r²SCAN run on Rb24La7ReSb16O48 (Cm) (remark: the magnetic order is undecided) finished: largest local moment = 1.20 μB, saturation magnetization = 0.02 T
r²SCAN run on hexagonal barium cobaltite finished: E_f = -2.05 eV atom⁻¹
r²SCAN run on DyGePd5 (P4/mmm) (remark: 4f moments left out) finished: magnetic moment per atom = 0.00 Bohr magnetons per atom
r²SCAN run on ISe15V16 (Cm) finished: ρ_calc = 5.86 g cm⁻³, decomposition energy ΔE_d (compound minus competing phases) = 67 meV per atom, cohesion energy = 4.53 eV atom⁻¹, DOS at E_F = 0.34 per eV per atom
r2SCAN+rVV10 run on SnTe3 (1 1 4) surface (P4/mmm) finished: electron work function = 4.70 eV
r²SCAN run on CoCuGe2Mn (Pmma) finished: ρ_calc = 7.94 g cm⁻³, decomposition energy ΔE_d (compound minus competing phases) = 60 meV per atom, cohesion energy = 4.01 eV atom⁻¹, DOS at E_F = 0.39 per eV per atom
r²SCAN run on GeSc2 (Pnma) finished: ρ_calc = 4.46 g cm⁻³, decomposition energy ΔE_d (compound minus competing phases) = 81 meV per atom, cohesion energy = 4.71 eV atom⁻¹, DOS at E_F = 0.42 per eV per atom
r2SCAN+rVV10 run on NiAs-type IrSb finished: calculated E_g = 0.00 eV
r²SCAN run on Al3C8V12 (P6_3/mcm), isolated Si solute atom finished: solution energy of Si on the C site = 2.78 eV, solution energy of Si on the C site at saturation = 3.96 eV, misfit volume of substitutional silicon on the carbon sublattice = 10.2 Å^3
rev-vdW-DF2 run on BiTi (P4/nmm) finished: volume = 24.3 Å^3/atom
r2SCAN+rVV10 run on CuInS4Sn thiospinel (0 0 1) surface (Imma) finished: surface energy = 0.56 J/m^2
RPA on RPBE's orbitals, for r2SCAN+rVV10's lowest face run on AlB2-type NbB2 (P6/mmm) finished: surface energy γ (RPA) = 2.15 J/m^2
r²SCAN run on Pt3CuZn4 (I4/mmm) finished: magnetic moment per atom = 0.00 Bohr magnetons per atom
r²SCAN run on Sc3S4 (P63/m) finished: bulk modulus B = 60 GPa
GGA-PBEsol run on Ir17Mg36Tc (1 0 1) surface (P4/mmm) finished: surface energy = 1.29 J/m^2
r²SCAN run on CuMnO4V (Cmcm) finished: ρ_calc = 4.86 g cm⁻³, decomposition energy ΔE_d (compound minus competing phases) = 33 meV per atom, cohesion energy = 5.29 eV atom⁻¹
r²SCAN run on GeNbTh (0 0 1) surface (I4/mmm) finished: electron work function = 2.49 eV
r²SCAN run on Sr2Ta2O7 (Cmcm) finished: volume = 14.0 Å^3/atom [measured: Sr2Ta2O7 (Cmc21): volume 13.84 Å³/atom (diffraction)]
r2SCAN+rVV10 run on N2O5Zr4 (Cm) finished: ρ_calc = 5.90 g cm⁻³, decomposition energy ΔE_d (compound minus competing phases) = 262 meV per atom, cohesion energy = 7.28 eV atom⁻¹
r2SCAN+rVV10 run on Ge3AsP2 (C2/m) finished: calculated E_g = 0.73 eV
r²SCAN run on CeGe4Rh6 (P-6m2) finished: calculated E_g = 0.00 eV
r²SCAN run on MgO5Zr2 (Cmcm) finished: volume = 13.5 Å^3/atom
r2SCAN+rVV10 run on Br4PdTl2 (1 1 1) surface (P4/mmm) finished: surface energy = 0.20 J/m^2
r2SCAN+rVV10 run on In5KSe8 (C2/m) finished: bulk modulus B = 36 GPa